Computed values

compound & space group & case & method & remark & result & measured \\
\hline
YRu$_3$Si$_2$ & P6/mmm & -1.5% equibiaxial strain in (11$\bar{2}$0), other strain components zero & DFT-PBEsol & - & density of states within about 0.2 eV of the Fermi energy 0.864 states/eV per atom; strain-induced change in total energy 10.99 meV/atom; mean in-plane stress (negative in compression) -7.682 GPa & - \\
Zr$_2$CSn MAX phase & - & +1.5% equibiaxial strain in (0001), other strain components zero & DFT-PBE & - & density of states within about 0.2 eV of the Fermi energy 0.395 states/eV per atom & - \\
marcasite iron ditelluride & Pnnm & - & DFT-PBE & - & density of states within about 0.2 eV of the Fermi energy 0.106 states/eV per atom & - \\
Mg$_3$Cu$_3$As$_4$ & P$\bar{4}$3m & under biaxial strain of +2% in the (001) plane & DFT-PBE & - & density of states within about 0.2 eV of the Fermi energy 0.511 states/eV per atom; strain-induced change in total energy 3.573 meV/atom; mean in-plane stress (negative in compression) 1.460 GPa & - \\
NaCl-type yttrium monoselenide & - & under biaxial strain of -2% in the (001) plane & r²SCAN+rVV10 & - & density of states within about 0.2 eV of the Fermi energy 0.460 states/eV per atom; mean magnitude of the group velocity on the Fermi surface 8.888 10⁵ m/s; strain-induced change in total energy 14.63 meV/atom; mean in-plane stress (negative in compression) -5.262 GPa & - \\
AlB2-type vanadium diboride & P6/mmm & - & DFT (r2SCAN) & - & density of states within about 0.2 eV of the Fermi energy 0.379 states/eV per atom; mean magnitude of the group velocity on the Fermi surface 5.138 10⁵ m/s & - \\
MnFeNi$_6$ & P4/mmm & +1.2% [001] uniaxial strain & DFT-PBE & - & density of states within about 0.2 eV of the Fermi energy 0.729 states/eV per atom; spin polarization ratio near the Fermi energy -42.67 %; largest atomic spin magnetic moment 3.343 μB; strain-induced change in total energy 0.821 meV/atom; σ (uniaxial, tension positive) 1.977 GPa & - \\
YCrGe3 & P63/mmc & spins alternating (0001) planes & WC & - & density of states within about 0.2 eV of the Fermi energy 0.651 states/eV per atom; largest atomic spin magnetic moment 1.203 μB & - \\
NiSi2 & Fm-3m & at 8 GPa & DFT-PBE & - & density of states within about 0.2 eV of the Fermi energy 0.292 states/eV per atom; mean magnitude of the group velocity on the Fermi surface 6.501 10⁵ m/s; ħω_p (directional average) 5.493 eV; directionally averaged resistivity–mean free path product 13.02 10⁻¹⁶ Ω m² & NiSi2 (Fm-3m) at ambient pressure: plasma energy 4.6 eV \\
NbWSe$_3$Te & P3m1 & under biaxial strain of -2% in the (0001) plane & rev-vdW-DF2 & - & density of states within about 0.2 eV of the Fermi energy 0.514 states/eV per atom; strain-induced change in total energy 10.89 meV/atom; mean in-plane stress (negative in compression) -3.906 GPa & - \\
tetragonal moly disilicide & - & under 3 GPa & DFT-PBE & - & density of states within about 0.2 eV of the Fermi energy 0.084 states/eV per atom & - \\
Mg3Bi & Pm-3m & - & rSCAN & - & density of states within about 0.2 eV of the Fermi energy 0.363 states/eV per atom & - \\
hexagonal tantalum diboride & - & - & PW91 & - & density of states within about 0.2 eV of the Fermi energy 0.339 states/eV per atom; mean magnitude of the group velocity on the Fermi surface 8.727 10⁵ m/s & - \\
Co$_3$NiSi$_4$ & R3 & under 12 GPa & DFT (r2SCAN) & - & density of states within about 0.2 eV of the Fermi energy 0.370 states/eV per atom & - \\
Si4C3Ge & P3m1 & at 3 GPa & DFT (LDA) & - & density of states within about 0.2 eV of the Fermi energy 0.228 states/eV per atom & - \\
Sr$_2$TiRuO$_6$ & I4/m & under biaxial strain of +2.4% in the (001) plane & DFT (r2SCAN) & - & density of states within about 0.2 eV of the Fermi energy 0.220 states/eV per atom; spin polarization ratio near the Fermi energy -100 %; largest atomic spin magnetic moment 1.473 μB & - \\
LaAg & Pm$\bar{3}$m & - & DFT-PBEsol & - & density of states within about 0.2 eV of the Fermi energy 1.071 states/eV per atom; mean magnitude of the group velocity on the Fermi surface 4.672 10⁵ m/s; G$_H$ 13.99 GPa; Hill-averaged Young's modulus 38.85 GPa; single-crystal elastic constant C11 66.25 GPa; single-crystal elastic constant C12 53.83 GPa & C11 60.3 GPa (270 K, elastic constant measurement), C12 43.2 GPa (270 K, elastic constant measurement) \\
BaSi & Cmcm & - & DFT-PBE & - & density of states within about 0.2 eV of the Fermi energy 0.330 states/eV per atom; mean magnitude of the group velocity on the Fermi surface 3.293 10⁵ m/s & - \\
AlCu & Pm-3m & at 4 GPa & DFT (r2SCAN) & - & density of states within about 0.2 eV of the Fermi energy 0.276 states/eV per atom & - \\
TiMoCu$_6$ & Pmm2 & - & DFT-PBEsol & - & density of states within about 0.2 eV of the Fermi energy 0.437 states/eV per atom & - \\
W & Im-3m & +2% biaxial strain in the (001) plane, other dimensions held & DFT-PBEsol & - & density of states within about 0.2 eV of the Fermi energy 0.460 states/eV per atom; mean magnitude of the group velocity on the Fermi surface 7.824 10⁵ m/s; mean in-plane stress (negative in compression) 13.63 GPa & - \\
MnTe (manganese monotelluride) & P6$_3$/mmc & -2% [11$\bar{2}$0] uniaxial strain & TPSS & not the ground state & density of states within about 0.2 eV of the Fermi energy 0.844 states/eV per atom; mean magnitude of the group velocity on the Fermi surface 3.772 10⁵ m/s; spin polarization ratio near the Fermi energy -26.11 %; largest atomic spin magnetic moment 3.654 μB & MnTe (P63/mmc): ordered moment 4.62 μB (for Mn, at 2 K, by neutron diffraction, on a single crystal) \\
ZrW$_2$MoN$_4$ & P3m1 & - & DFT (LDA) & - & density of states within about 0.2 eV of the Fermi energy 0.372 states/eV per atom & - \\
RuRh2Ni & P3m1 & - & DFT-PBEsol & - & density of states within about 0.2 eV of the Fermi energy 1.445 states/eV per atom; mean magnitude of the group velocity on the Fermi surface 3.094 10⁵ m/s; ħω_p (directional average) 6.378 eV; ħω_p,ab 6.631 eV; ω$_p$ ∥ c 5.837 eV; directionally averaged resistivity–mean free path product 5.131 10⁻¹⁶ Ω m² & - \\